Calculated properties

Formula & Space group & Case & Functional & Remark & Computed E$_g$^dir [eV] & experimental value \\
\hline
ClGeH$_3$ & Cmc2$_1$ & at 4.5 GPa & HISS & - & 6.671 & - \\
MoSeTe & R3m & -3% biaxial strain in the (0001) plane & r²SCAN+rVV10 & - & 1.545 & - \\
Ba2MgTe2I2 & I4/mmm & - & PBEsol+D3(BJ) & - & 1.401 & - \\
GaAl4P2As3 & I-4m2 & -1.5% uniaxial strain along [110] & HSE & - & 2.241 & - \\
GeS$_3$Sn & R$\bar{3}$ & - & HSE & - & 0.916 & GeS3Sn (P21/c): band gap = 2.23 eV \\
SnZn3Te4 & P-43m & - & HSE & doubtful & 1.329 & - \\
AuI & P$\bar{3}$m1 & - & HSE06+D3 & - & 1.382 & - \\
hexagonal Ga$_2$S$_3$ & - & - & HSEsol & - & 2.845 & Ga2S3 (Cc): band gap = 3.2 eV \\